Crystal & Symmetry & Case & Method & Remark & Result & expt. \\
\hline
Mo$_{2}$S$_{3}$Se & - & free-standing 2D crystal & PBEsol & doubtful & ionization potential 5.57 eV & - \\
Zr$_{4}$S$_{5}$Se$_{3}$ & - & free-standing 2D crystal & PBEsol & - & hole effective mass (harmonic mean over directions) 0.206 m_0 & - \\
fcc vanadium dihydride & - & - & r2SCAN & - & lowest q = 0 optical phonon frequency ν$_{opt}$ (minus sign if imaginary) 1153 cm⁻¹ & - \\
AlCl₃ (aluminum chloride) & Pm3̄m & - & PBE & - & D$_{calc}$ 2.142 g/cm^3; mean nearest-neighbour (NN) spacing 2.346 Å; lattice parameter a 4.693 Å; smallest separation between any aluminum atom and another atom 2.346 Å & AlCl3 (C2/m): density 2.44 g/cm³ (288 to 298 K) \\
Pb2CdSeTe2 & P3m1 & at 3 GPa & PET-OMAD-S (machine-learned potential) & - & c$_{44}$ 38.02 GPa; Poisson's ratio (Hill) 0.323; polycrystalline longitudinal elastic wave velocity v$_{l}$ 3.313 km s⁻¹; transverse acoustic velocity v$_{T}$ in polycrystalline form 1.693 km s⁻¹; Debye characteristic temperature from elastic data 186.4 K & - \\
AlGaIn₂N₄ & I4̄ & +1.5% shear deformation between [100] and [001] & GFN1-xTB (tight binding) & - & strain energy per atom 0.519 meV/atom; shear stress τ 0.753 GPa & - \\
Na4TiP2O9 & Cmme & +2% uniaxial strain along [001], other dimensions held & PBEsol & - & calculated band-gap energy 2.90 eV & - \\
CrCaO$_{3}$ & #221 & 2.5 GPa & PBEsol & - & volume per atom 10.2 Å3/atom & - \\
SrAl2HfO6 & R32 & at 16 GPa & HSE06@PBE & - & calculated band-gap energy 5.90 eV & - \\
WSSe & - & free-standing 2D crystal & vdW-DF-C09 & doubtful & electron affinity 3.74 eV & - \\
ferroelectric lithium metatantalate & #161 & +2.4% equibiaxial strain in (11$\bar{2}$0) & GW (G0W0@PBEsol) & - & calculated E$_{g}$ (direct) 5.328 eV & unstrained LiTaO3 (R3c): smallest direct gap 4.9 eV (298 K) \\
SrNiMn2O6 & C2/m & - & PBE+U & - & magnetic moment 0.80 Bohr magnetons per atom & - \\
Ta3Nb3Pb2 & R32 & - & PBE & - & enthalpy of formation 0.24 eV atom⁻¹ & - \\
ZnCdS$_{2}$ & #156 & - & HSE06@PBE & - & calculated band-gap energy 2.39 eV & - \\
rutile GeO2 & P42/mnm & +1.5% biaxial strain in the (110) plane & revPBE & - & calculated E$_{g}$ (direct) 0.917 eV & unstrained GeO2 (rutile, P42/mnm): band gap 4.68 eV (10 K, optical absorption) \\
Ge$_{2}$O$_{3}$H$_{2}$ & #148 & - & r²SCAN+D3(BJ) & - & D$_{calc}$ 3.579 g/cm^3; mean nearest-neighbour (NN) spacing 1.611 Å; lattice parameter a 9.005 Å; unit cell dimension c 15.48 Å; avg. NN distance at the Ge site (4 neighbors) 1.695 Å & - \\
ZnMgO$_{2}$ & #160 & - & GW (G0W0@PBE) & - & calculated E$_{g}$ (direct) 3.223 eV & ZnMgO2 (alloy, P63mc): band gap 4.5 eV (film) \\
CuBiSeO & #129 & - & LDA & - & lattice parameter a 3.865 Å; unit cell dimension c 8.827 Å; D$_{calc}$ 9.256 g/cm^3; mean nearest-neighbour (NN) spacing 2.383 Å & a = 3.921, c = 8.913 Å (298 K), density 8.9 g/cm³ (298 K, theoretical density from unit cell) \\
ZnSnCdO$_{3}$ & #25 & - & r2SCAN & - & enthalpy of formation -1.23 eV atom⁻¹ & - \\
Mo2SSe3 & P-3m1 & -1.5% biaxial strain in the (0001) plane & GFN1-xTB (tight binding) & doubtful: it relaxed to a cell whose proportions differ from the given one's by over 8% & electron effective mass 1.29 m_0 & - \\
Hg6ZnSeTe6 & R3m & -1% biaxial strain in the (0001) plane & PBE & - & lattice parameter a 4.581 Å; unit cell dimension c 79.92 Å; D$_{calc}$ 7.249 g/cm^3; mean nearest-neighbour (NN) spacing 2.793 Å; minimum distance from Te to its nearest neighbors 2.683 Å; longest Te–neighbour distance in the first coordination sphere 2.884 Å & - \\
YLa$_{3}$O$_{6}$ & #8 & - & PBEsol & - & lattice parameter a 13.63 Å; cell length b 3.857 Å; unit cell dimension c 6.644 Å; D$_{calc}$ 6.539 g/cm^3; mean nearest-neighbour (NN) spacing 2.326 Å; conventional unit cell angle β 118.9 deg & - \\
CCOC (Ca$_{2}$CuO$_{2}$Cl$_{2}$) & #139 & +2% equibiaxial strain in (001) & LDA & - & lattice parameter a 3.858 Å; unit cell dimension c 14.22 Å; D$_{calc}$ 3.869 g/cm^3; mean nearest-neighbour (NN) spacing 2.283 Å; minimum distance from Cu to its nearest neighbors 1.929 Å; longest Cu–neighbour distance in the first coordination sphere 1.929 Å & unstrained Ca2CuO2Cl2 (tetragonal K2NiF4-type, I4/mmm): a = 3.867, c = 15.041 Å (300 K, diffraction) \\
Ti$_{2}$PbSrO$_{6}$ & #225 & +0.75% [111] uniaxial strain & PET-OMAD-S (machine-learned potential) & - & volume per atom 12.0 Å3/atom & - \\